Simulation summary

DFT (r2SCAN) predicts that PdAuHg intermetallic (P4mm) has a magnetization M of 0.00 μB/atom.
PBE0 gives barium metasilicate (BaSiO₃) (Cmc2₁) a magnetization M of 0.00 μB/atom.
DFT (r2SCAN) gives the (001) surface of Li5Nd4LuSe2S8 (P-1) an E_surf of 0.34 J/m².
DFT (r2SCAN) gives SrGaO(BO₃) (P-6) a magnetization M of 0.00 μB/atom.
DFT (r2SCAN) gives the gadolinium iridium silicide GdIr₂Si (Cmcm) a calculated density of 13.14 g/cc, a formation energy with respect to competing phases of -46 meV atom⁻¹, a crystal binding energy relative to isolated atoms of 6.81 eV per atom and a total density of states (TDOS) at EF of 0.38 per eV per atom.
DFT (r2SCAN) gives the sodium copper oxide NaCuO (I4/mmm) a formation energy of -1.10 eV per atom.
PBEsol+U+V (U and V by linear response) gives TlFe(SO₄)₂ (C2/m) a maximum local magnetic moment (PBEsol+U+V) of 3.99 Bohr magnetons.
DFT (r2SCAN) predicts that the cesium rubidium technetium iodide CsRbTc₂I₆ (Fm-3m) has a formation energy of -0.65 eV per atom.
r2SCAN+U predicts that the calcium manganese oxide Ca₄Mn₃O₇ (C2/m) has a formation energy of -2.71 eV per atom.
r2SCAN+rVV10 predicts that CoBr₂Cl₂ (P-3m1) (remark: the magnetic order is undecided) has a magnetization M of 0.59 μB/atom.
DFT (r2SCAN) gives TiRhBe₄ intermetallic (Cmmm) a calculated density of 4.90 g/cc, a crystal binding energy relative to isolated atoms of 4.58 eV per atom and a total density of states (TDOS) at EF of 0.56 per eV per atom.
DFT (r2SCAN) predicts that the cesium thallium tin telluride CsTlSn₂Te₆ (P3₁) has a formation energy of -0.41 eV per atom.
mBJ predicts that silver orthophosphate (Ag₃PO₄) (Cm) has a calculated difference between the lowest direct gap and the fundamental band gap in mBJ of 0.34 eV.
DFT (r2SCAN) predicts that Al2Nb7O11 (P-3m1) has a calculated density of 6.39 g/cc, a formation energy with respect to competing phases of 31 meV atom⁻¹, a crystal binding energy relative to isolated atoms of 6.72 eV per atom and a total density of states (TDOS) at EF of 0.13 per eV per atom.
DFT (r2SCAN) gives CsNbBr3 (P63/mmc) a maximum local moment m_max of 1.71 Bohr magnetons, a μ_0M_s of 0.00 T and a min(E_non-FM) − EFM of -182 meV per magnetic atom.
DFT (r2SCAN) gives the nickel manganese oxide NiMnO₃ (R3c) a magnetization M of 0.20 μB/atom. Experiment gives NiMnO3 (R-3) a saturation moment per atom of 0.152 μB (0 K).
DFT-PBE predicts that ThTi2O6 (C2/c) has a formation energy of -3.31 eV per atom. Measurements on ThTi2O6 (C2/m) find a formation enthalpy of -3097 kJ/mol (298 K, oxide melt drop solution calorimetry).
DFT (r2SCAN) gives the barium niobium nitride BaNbN₂ (P4/nmm) a volume of 17.2 Å³ per atom.
DFT (r2SCAN) predicts that the titanium vanadium palladium antimonide TiV₄PdSb₂ (P-4m2) has a volume of 16.0 Å³ per atom.
hybrid DFT (HSE06) predicts that CsTcO(OH)F₂ (Pnma) has a calculated lowest direct bandgap of 3.18 eV and a calculated density of 4.97 g/cc.
DFT (r2SCAN) predicts that half-Heusler MgAuSn has a bulk modulus of 80 GPa.
r2SCANh gives Cu₃PSe₂S₂ (Pmn2₁) a volume of 18.7 Å³ per atom.
PBEsol+DMFT at 600 K with a fixed double counting, paramagnetic gives the potassium nickel sulfide KNi₄S₄ (I4/m) (double counting: fixed, kelvin: 600) an Eg (DMFT, paramagnetic) of 0.0 eV, a DMFT mass enhancement of 1.5, a linear specific-heat coefficient γ (DMFT, per f.u.) of 26.1 mJ/(mol K²), a maximum single-axis long-lived local moment of the paramagnetic phase from DMFT of 0.2 Bohr magnetons and a largest equal-time local moment ⟨m_z²⟩^(1/2) from dynamical mean-field theory (DMFT) of 1.09 Bohr magnetons.
HSEsol gives NaCuHfS3 (Cmcm) a formation energy of -1.38 eV per atom.
r2SCAN+U+rVV10 fit to orders, Monte Carlo predicts that vanadium tetrafluoride (VF₄) (Cmme) has a Néel temperature TN from a fit to the energies of magnetic orderings of 36 K.
DFT (r2SCAN) gives YIr intermetallic (Fm-3m) a calculated band gap of 0.00 eV.
r2SCAN+U gives the radium chromium oxide RaCrO₄ (I4₁/amd) a volume of 16.5 Å³ per atom.
PBE+U gives chromium(III) oxide (Cr₂O₃) (R-3) a maximum local moment m_max of 2.51 Bohr magnetons, a μ_0M_s of 1.34 T and a min(E_non-FM) − EFM of 13 meV per magnetic atom. Experimentally, Cr2O3 (corundum, R-3c) has an ordered moment of 2.76 μB (for Cr, extrapolated to 0 K).
DFT (r2SCAN) predicts that the barium praseodymium nickel oxide BaPrNiO₄ (Amm2) has a volume of 13.6 Å³ per atom.
hybrid DFT (HSE06) gives K2Cd3Cl8 (R-3m) a calculated band gap of 5.10 eV.
r2SCAN+rVV10 gives the cesium copper bromide CsCu₂Br₃ (Cmcm) a magnetization M of 0.00 μB/atom.
r2SCAN+U predicts that the calcium molybdenum fluoride CaMoF₆ (P2₁/c) has a calculated density of 2.96 g/cc and a formation energy with respect to competing phases of -34 meV atom⁻¹.